Relaxed structures from a DFT study of interstitial B in HfO2 (Pca21)

They can include metastable forms and reference structures, such as a clean host or a free molecule. Learned potentials proposed many of the starting structures, and made any amorphous part.

A periodic cell (BHf32O64, charge +3), relaxed in r2SCAN with forces of up to 0.26 eV/Å left:
97
Lattice="10.4923 0 0 5.2462 -10.0601 0 5.2462 0 -10.1175" pbc="T T T"
Hf 10.607 -8.942 -10.084
Hf 18.563 -6.195 -10.088
Hf 15.937 -3.873 -10.11
Hf 10.617 -3.798 -10.098
Hf 13.328 -1.241 -10.099
Hf 16.187 -8.991 -9.954
Hf 13.209 -5.961 -9.983
Hf 8.005 -1.235 -10.049
O 14.577 -9.872 -8.869
O 6.682 -0.161 -8.867
O 19.825 -9.898 -8.827
O 17.143 -5.239 -8.847
O 11.858 -5.124 -8.796
O 9.278 -4.844 -8.837
O 14.51 -4.81 -8.845
O 12.021 -0.192 -8.807
O 11.219 -7.85 -8.363
O 8.586 -7.22 -8.299
O 13.794 -7.166 -8.299
O 5.969 -2.864 -8.326
O 11.191 -2.806 -8.32
O 8.554 -2.195 -8.322
O 13.832 -2.18 -8.276
O 16.495 -7.898 -8.226
Hf 12.926 -8.858 -7.563
Hf 10.303 -6.213 -7.554
Hf 15.546 -6.213 -7.565
Hf 7.686 -3.891 -7.562
Hf 5.097 -1.209 -7.556
Hf 18.251 -8.88 -7.481
Hf 12.923 -3.808 -7.514
Hf 10.297 -1.183 -7.55
O 11.679 -0.193 -6.351
O 9.091 -9.914 -6.288
O 14.286 -9.889 -6.325
O 6.449 -5.267 -6.307
O 11.68 -5.226 -6.298
O 9.058 -4.865 -6.302
O 14.318 -4.855 -6.319
O 6.444 -0.194 -6.321
O 12.37 -7.893 -5.771
O 9.748 -7.241 -5.779
O 14.997 -7.224 -5.798
O 7.127 -2.881 -5.781
O 4.519 -2.218 -5.77
O 9.748 -2.188 -5.781
O 12.364 -2.877 -5.749
O 7.166 -7.966 -5.649
Hf 15.815 -8.931 -5.109
Hf 13.265 -6.213 -5.05
Hf 5.402 -3.905 -5.059
Hf 8.001 -1.2 -5.055
Hf 13.287 -1.23 -5.071
Hf 10.654 -8.904 -5.035
Hf 8.02 -6.225 -5.028
Hf 10.617 -3.873 -5.044
O 11.791 -0.301 -3.89
O 9.222 -9.909 -3.772
O 14.478 -9.888 -3.789
O 11.86 -5.255 -3.787
O 6.629 -5.247 -3.763
O 9.252 -4.876 -3.785
O 14.49 -4.845 -3.79
O 6.621 -0.214 -3.786
O 5.895 -7.915 -3.26
O 11.176 -7.915 -3.216
O 8.568 -7.246 -3.201
O 13.801 -7.21 -3.236
O 5.941 -2.885 -3.241
O 11.165 -2.907 -3.218
O 3.315 -2.177 -3.226
O 8.549 -2.205 -3.245
Hf 7.536 -8.98 -2.817
Hf 10.343 -6.187 -2.582
Hf 5.109 -1.234 -2.568
Hf 12.941 -8.91 -2.529
Hf 5.036 -6.198 -2.518
Hf 7.689 -3.89 -2.517
Hf 12.92 -3.874 -2.535
Hf 10.28 -1.21 -2.532
O 11.684 -5.273 -1.252
O 9.09 -4.9 -1.253
O 3.829 -4.826 -1.252
O 1.227 -0.123 -1.331
O 14.315 -9.896 -1.244
O 9.017 -9.545 -1.199
O 6.435 -5.229 -1.216
O 6.469 -0.239 -1.248
B 8.691 -8.274 -0.767
O 7.386 -7.881 -0.685
O 12.43 -7.887 -0.699
O 4.599 -7.221 -0.714
O 1.92 -2.876 -0.717
O 7.16 -2.899 -0.703
O 9.8 -2.195 -0.714
O 4.522 -2.053 -0.73
O 9.693 -7.349 -0.592

A periodic cell (BHf32O64, charge +1), relaxed in r2SCAN with forces of up to 0.26 eV/Å left:
97
Lattice="10.4923 0 0 5.2462 -10.0601 0 5.2462 0 -10.1175" pbc="T T T"
Hf 18.565 -6.191 -10.095
Hf 13.342 -6.018 -10.089
Hf 15.94 -3.831 -10.092
Hf 13.261 -1.184 -10.074
Hf 10.607 -8.942 -10.021
Hf 15.983 -8.804 -10.012
Hf 7.994 -1.186 -9.979
O 17.154 -5.25 -8.853
O 14.633 -9.972 -8.795
O 19.757 -9.88 -8.796
O 11.902 -5.196 -8.843
O 9.298 -4.849 -8.845
O 14.51 -4.805 -8.841
O 11.956 -0.15 -8.83
O 6.506 -0.443 -8.737
O 13.839 -7.206 -8.359
O 11.187 -7.914 -8.319
O 8.586 -7.21 -8.302
O 11.199 -2.848 -8.336
O 8.562 -2.214 -8.271
O 13.793 -2.184 -8.282
O 16.477 -7.886 -8.219
O 5.904 -2.963 -8.218
Hf 12.924 -8.953 -7.724
Hf 10.324 -6.214 -7.572
Hf 15.548 -6.201 -7.577
Hf 7.683 -3.894 -7.557
Hf 18.227 -8.891 -7.524
Hf 12.921 -3.857 -7.548
Hf 5.037 -1.241 -7.513
Hf 10.355 -1.209 -7.527
O 9.08 -9.907 -6.258
O 14.305 -9.875 -6.329
O 6.463 -5.27 -6.314
O 11.686 -5.214 -6.309
O 9.084 -4.857 -6.312
O 14.313 -4.858 -6.318
O 6.453 -0.203 -6.29
O 11.702 -0.193 -6.321
O 12.391 -7.88 -5.818
O 9.77 -7.231 -5.8
O 15.022 -7.199 -5.785
O 12.38 -2.854 -5.773
O 7.179 -7.939 -5.686
O 7.158 -2.887 -5.749
O 4.52 -2.214 -5.7
O 9.774 -2.179 -5.744
Hf 10.697 -8.883 -5.053
Hf 15.848 -8.907 -5.096
Hf 8.05 -6.215 -5.051
Hf 5.416 -3.913 -5.062
Hf 8.022 -1.167 -5.064
Hf 13.268 -6.238 -5.048
Hf 10.647 -3.866 -5.027
Hf 13.278 -1.21 -5.027
O 14.507 -9.861 -3.776
O 6.655 -5.23 -3.785
O 11.901 -5.214 -3.785
O 9.275 -4.846 -3.779
O 14.521 -4.839 -3.777
O 6.656 -0.201 -3.769
O 11.847 -0.229 -3.834
O 9.275 -9.873 -3.707
O 5.926 -7.873 -3.288
O 11.207 -7.868 -3.254
O 8.603 -7.19 -3.26
O 5.944 -2.877 -3.26
O 13.811 -7.201 -3.23
O 11.185 -2.86 -3.216
O 3.311 -2.155 -3.204
O 8.56 -2.165 -3.233
Hf 7.633 -8.867 -2.751
Hf 12.923 -8.887 -2.503
Hf 5.062 -6.198 -2.515
Hf 10.345 -6.194 -2.507
Hf 7.699 -3.855 -2.545
Hf 12.931 -3.858 -2.512
Hf 5.114 -1.249 -2.546
Hf 10.284 -1.177 -2.502
O 6.47 -5.191 -1.253
O 11.729 -5.198 -1.258
O 9.107 -4.755 -1.265
O 1.18 -0.092 -1.29
O 14.254 -9.899 -1.231
O 3.852 -4.822 -1.249
O 6.325 -0.118 -1.25
O 8.848 -9.482 -1.037
O 7.245 -7.75 -0.868
O 7.124 -2.817 -0.755
O 12.429 -7.868 -0.691
O 4.579 -7.233 -0.716
O 1.909 -2.834 -0.688
O 4.501 -2.082 -0.728
O 9.796 -2.144 -0.667
O 9.841 -7.094 -0.643
B 7.881 -8.793 -0.203
Hf 5.397 -3.815 -0.002
